First-principles data

DFT-LDA predicts that Al₃GaBP₅ (Cm) (ε_[001] = +2%, uniaxial) has a theoretical direct gap Eg,dir of 1.026 eV.
HSE06+D3(BJ) predicts that C₂₈H₁₆N₂ (C2/c) (sheared by +2.4% between the [010] and [001] axes) has a theoretical direct gap Eg,dir of 2.226 eV, a strain energy Es of 0.031 meV per atom and a shearing stress of 0.038 GPa.
RS-DDH predicts that C7H7BrN2O (P-1) has a theoretical direct gap Eg,dir of 4.830 eV.
GW (G0W0 from PBE) gives Rb₅AgO₂Se (P4/mmm) (at the lattice parameters of Rb₅AgO₂Te) a theoretical direct gap Eg,dir of 2.462 eV.
DFT (PBEsol) predicts that antiperovskite Li₃SeH ((111) plane strained biaxially by +0.5%) has a theoretical direct gap Eg,dir of 3.916 eV.
HSE06+D3 gives C₄H₅N₃O₂ (P1) (at 4 GPa) a theoretical direct gap Eg,dir of 2.974 eV.
hybrid DFT (HSE06) gives NaNCO (Pm) a theoretical direct gap Eg,dir of 5.954 eV and a median ħω of optical transitions of 8.440 eV.
hybrid DFT (HSE06) gives barium titanium trisulfide (Pm3̄m) (remark: doubtful) a theoretical direct gap Eg,dir of 0.725 eV. In experiments on BaTiS3 (hexagonal, P63cm), the band gap is 0.3 eV (approximate value).
r2SCAN+D4 predicts that C₆H₈N₂O₄ (P2₁/c) has a theoretical direct gap Eg,dir of 3.389 eV.
hybrid DFT (HSE06) predicts that ordered Mg₀.₅Zn₁.₅PbTe₃ (P3m1) (at the lattice parameters of MgHg₂Zn₃Te₆) has a theoretical direct gap Eg,dir of 1.263 eV and a directionally averaged hole effective mass (harmonic mean) of 0.400 mₑ.
hybrid DFT (HSE06) predicts that PtTl₂F₆ (P3̄m1) (ε_[11̄00] = +3%, uniaxial) has a theoretical direct gap Eg,dir of 3.943 eV and a median ħω of optical transitions of 8.563 eV.
DFT (PBEsol) predicts that ZrSnSe₂S₂ (P4̄) ((110) plane strained biaxially by +1.6%) has a theoretical direct gap Eg,dir of 0.931 eV.
DFT-LDA gives Ga₃Se₂S (P3m1) ((0001) plane strained biaxially by -0.75%) a theoretical direct gap Eg,dir of 1.010 eV.
hybrid DFT (HSE06) gives ordered MgS₀.₂Se₀.₂Te₀.₆ (R3m) (ε_[11̄00] = -2.4%, uniaxial) a theoretical direct gap Eg,dir of 2.385 eV, a strain energy Es of 2.334 meV per atom and a uniaxial stress (+ tensile, − compressive) of -1.011 GPa.
N12-SX predicts that Se₂S (P1) (-3.6% equibiaxial strain in (001), other strain components zero) has a theoretical direct gap Eg,dir of 2.369 eV and a directionally averaged hole effective mass (harmonic mean) of 1.194 mₑ.
hybrid DFT (HSE06) gives Ga4B3N7 (R3) a theoretical direct gap Eg,dir of 5.036 eV.
hybrid DFT (HSE06) gives Zn₅HgSiO₈ (Immm) a theoretical direct gap Eg,dir of 1.418 eV and a median ħω of optical transitions of 9.435 eV.
rev-vdW-DF2 gives sulphur (C2/c) (sheared by +1.5% between the [010] and [001] axes) a theoretical direct gap Eg,dir of 1.353 eV.
MS2 predicts that Cs₂PbHgCl₆ (Fm3̄m) (ε_[111] = -1.2%, uniaxial) has a theoretical direct gap Eg,dir of 2.355 eV.
hybrid DFT (HSE06) predicts that chalcopyrite CdSiAs2 (I-42d) has a theoretical direct gap Eg,dir of 1.478 eV and a directionally averaged hole effective mass (harmonic mean) of 0.181 mₑ. Experiment gives it a band gap of 1.55 eV (chalcopyrite).
SCAN gives ordered Ba₀.₈Ca₀.₂Te (R3̄m) a theoretical direct gap Eg,dir of 2.380 eV.
r2SCAN+D3(BJ) gives TeSe₃O₈ (Pm) (ε_[010] = -1%, uniaxial) a theoretical direct gap Eg,dir of 3.905 eV.
AM05 gives Ca₈Te₃SeH₈ (C2/m) a theoretical direct gap Eg,dir of 1.232 eV.
hybrid DFT (HSE06) gives ordered Mg₀.₅Cd₀.₅InCl₃ (R3) a theoretical direct gap Eg,dir of 4.244 eV.
DFT (r2SCAN) gives chalcopyrite copper gallium disulfide (I4̄2d) a theoretical direct gap Eg,dir of 1.178 eV. When CuGaS2 (I-42d) is measured, the band gap is 2.44 eV (chalcopyrite).
M06-SX predicts that rhombohedral antimony tritelluride (R3̄m) has a theoretical direct gap Eg,dir of 0.534 eV.
optB88-vdW predicts that Al₆N₅As (R3) ((0001) plane strained biaxially by +1%) has a theoretical direct gap Eg,dir of 2.160 eV.
HSE06+D3 predicts that Hf₂ZrSn₂Se₁₀ (P3̄m1) has a theoretical direct gap Eg,dir of 1.749 eV.
hybrid DFT (HSE06) gives Sc₅AgS₈ (F4̄3m) ((111) plane strained biaxially by -0.5%) a theoretical direct gap Eg,dir of 2.426 eV, a strain energy Es of 0.450 meV per atom and an average of the two in-plane principal stresses (tension taken as positive) of -0.601 GPa.
HSEsol predicts that epsilon-iron monosilicide has a theoretical direct gap Eg,dir of 1.450 eV and a median ħω of optical transitions of 3.721 eV. Experimentally, it has a smallest direct gap of 0.08 eV (single crystal, 4.2 K, infrared reflectivity and THz spectroscopy).
DFT (r2SCAN) predicts that Tl₂ZnSnSe₄ (I4̄2m) has a theoretical direct gap Eg,dir of 0.834 eV.
optB88-vdW gives Sr₂SnI₆ (R3̄m) (at 2 GPa) a theoretical direct gap Eg,dir of 1.965 eV.